Computed values

N$_{8}$Si$_{5}$Zr in I$\bar{4}$, -0.8% [100] uniaxial strain by GFN1-xTB (tight binding) -> energy relative to the unstrained structure 0.217 meV per atom, uniaxial normal stress (compression negative) -0.762 GPa
Cu$_{2}$GaS$_{4}$Tl in I$\bar{4}$ by SevenNet-l3i5 (machine-learned potential) -> E$_{form}$ -0.41 eV atom⁻¹
CuZn in R$\bar{3}$m, biaxially strained by +2.25% in the (0001) plane by GGA-PBE -> electronic density of states near the Fermi level (within about 0.2 eV) 0.280 states/eV per atom, ⟨σ$_{∥}$⟩ (tension positive) 5.143 GPa
Cu2NiAg in F-43m by EAM (force field) -> atomic volume 13.5 Å³/atom
AlBNAs in R3m, -0.75% biaxial strain in the (0001) plane by r²SCAN -> energy relative to the unstrained structure 1.907 meV per atom, ⟨σ$_{∥}$⟩ (tension positive) -3.257 GPa
D022 niobium trialuminide in I4/mmm, +1.2% [001] uniaxial strain by GGA-PBEsol -> mean transverse strain ε$_{trans}$ -0.158 %
Li2HgGeO4 in C2221, +3% uniaxial strain along [010], other dimensions held by SevenNet-0+D3(BJ) (machine-learned potential) -> energy relative to the unstrained structure 4.017 meV per atom, uniaxial normal stress (compression negative) 3.298 GPa
AlTaO$_{4}$ (aluminum tantalate) in P$\bar{4}$m2, cell parameters taken from ScTaO$_{4}$ by HSE -> calculated bandgap energy 4.19 eV
AsIn$_{4}$PSb$_{2}$ in Fmm2 by GGA-PBE (remark: doubtful: it includes the strain energy of another functional's geometry) -> relative energy vs. I$\bar{4}$ ordering 16.33 meV per atom
La$_{3}$Si$_{2}$ in P4/mbm, biaxially strained by -1% in the (110) plane by RPBE -> electronic density of states near the Fermi level (within about 0.2 eV) 1.085 states/eV per atom
Sr2HfZrO6 in I4/m, +1.6% biaxial strain in the (001) plane, other dimensions held by r²SCAN (remark: doubtful) -> m$_{h}$* (harmonic average over directions) 2.151 mₑ
AlN (aluminum nitride), biaxially strained by +1% in the (0001) plane by r²SCAN+D4 -> atomic volume 10.5 Å³/atom [expt.: unstrained AlN (P63mc): volume = 10.43 Å³/atom (diffraction)]
O$_{4}$SiSn in C2, biaxially strained by +1.5% in the (100) plane by SevenNet-0 (machine-learned potential) -> atomic volume 18.8 Å³/atom
wurtzite beryllium telluride in P6$_{3}$mc by WC -> energy difference ΔE with respect to the zincblende phase 4.55 meV per atom
HgSe$_{2}$Zn in P3m1 by GGA-PBEsol -> atomic volume 25.6 Å³/atom
K3MnSn2O7 in C2/c by PBE+U -> calculated band gap on the k-point mesh, which may exceed the true gap (0 if below 0.1 eV) 1.70 eV
CdCu$_{2}$O$_{4}$Sn in P$\bar{3}$m1 by LDA -> net magnetic moment μ 0.06 μB/atom
HfNiSi$_{2}$ in Pmma, external pressure of 3 GPa by BLYP -> electronic density of states near the Fermi level (within about 0.2 eV) 0.445 states/eV per atom
AgAuBi$_{2}$ in Cmmm, cell parameters taken from AgIn$_{2}$Au by r²SCAN -> electronic density of states near the Fermi level (within about 0.2 eV) 0.331 states/eV per atom, average band velocity magnitude at E$_{F}$ 13.39 10⁵ m/s
GaLa$_{2}$Ni$_{8}$Zn in P$\bar{6}$m2 by MACE-MPA-0 (machine-learned potential) -> atomic volume 15.0 Å³/atom
Sr2TiRuO6 in I4/m, +0.5% biaxial strain in the (100) plane by MACE-MPA-0 (machine-learned potential) -> atomic volume 12.5 Å³/atom
AlBN2 in P3m1, at 3 GPa by PBE+D3(BJ) -> atomic volume 10.3 Å³/atom
GaInN$_{2}$ in P3m1 by PBE+D4 -> calculated bandgap energy 0.45 eV [expt.: In0.5Ga0.5N (alloy, wurtzite, P63mc): band gap = 1.75 eV (film, 295 K, optical absorption)]
Bi2CTe in Cm by r²SCAN -> electronic density of states near the Fermi level (within about 0.2 eV) 0.130 states/eV per atom
HfCoNiSi2 in P4/nmm by MACE-MPA-0 (machine-learned potential) -> E$_{form}$ -0.77 eV atom⁻¹
AgBiCs$_{2}$F$_{6}$ in Fm$\bar{3}$m by GGA-PBEsol (remark: without LO-TO splitting) -> top zone-centre optical mode 446 cm^-1
GaLu$_{2}$P$_{3}$ in P$\bar{6}$m2 by LDA (remark: doubtful) -> electronic density of states near the Fermi level (within about 0.2 eV) 0.251 states/eV per atom
Cu$_{2}$O (copper(I) oxide) in Pn$\bar{3}$m by GW (G0W0@PBE) -> calculated direct gap E$_{g}$,dir 1.237 eV [expt.: band gap = 2.17 eV]
WReS₄ in P6̄m2, #187, under 6 GPa pressure by MS2 -> electronic density of states near the Fermi level (within about 0.2 eV) 0.556 states/eV per atom
S$_{4}$VZr in P$\bar{6}$m2 by GGA-PBE -> electronic density of states near the Fermi level (within about 0.2 eV) 0.326 states/eV per atom, spin polarisation in the vicinity of the Fermi level -51.99 %, maximum site-projected spin moment 0.806 μB
CdPbTe$_{2}$ in P3m1 by LDA -> atomic volume 38.4 Å³/atom
CdSeTeZn in P3m1 by Stillinger-Weber (force field) -> atomic volume 28.1 Å³/atom